Computed values

SevenNet-0 (machine-learned potential) run on SrNbSbS6 (P312) finished: volume = 26.0 Å³/atom
GFN1-xTB (tight binding) run on SiSn (P-3m1) finished: volume = 27.0 Å³/atom
DFT-PBE run on CaAgGe (P-62m), biaxially strained by +0.5% in the (0001) plane finished: volume = 22.1 Å³/atom
rev-vdW-DF2 run on PbTiS3 (R3m) finished: volume = 22.1 Å³/atom
DFT-PBE run on PbSiGe2 (Pmm2) finished: volume = 27.2 Å³/atom
r2SCAN+D3(BJ) run on WReS4 (P21/m), 1 GPa finished: volume = 17.9 Å³/atom
DFT-PBEsol run on HfTlAlBi2 (P-4m2) finished: volume = 31.0 Å³/atom
DFT-PBEsol run on Zn5Ga (P-6m2), -1.5% [1-100] uniaxial strain finished: volume = 14.8 Å³/atom
DFT-PBEsol run on CsZnF3 (cesium trifluorozincate) (Pm-3m) finished: volume = 14.8 Å³/atom
DFT-PBEsol run on Cd5Hg2S7 (R3m) finished: volume = 25.0 Å³/atom
DFT-PBE run on InGaS3 (R-3) finished: volume = 20.8 Å³/atom
DFT-r2SCAN run on GaAlAsBi (Pmm2), +1% [001] uniaxial strain finished: volume = 27.3 Å³/atom
PBE+D3(BJ) run on W2S3Se (P3m1) finished: volume = 18.0 Å³/atom
rigid-ion Morse (force field) run on hexagonal germanium(IV) oxide finished: volume = 16.6 Å³/atom [lab value: volume 13.54 Å³/atom (298 K, diffraction)]
DFT-PBE run on CaSnHf2O6 (Amm2) finished: volume = 13.8 Å³/atom
DFT (LDA) run on KAlZr2O6 (Amm2) finished: volume = 17.4 Å³/atom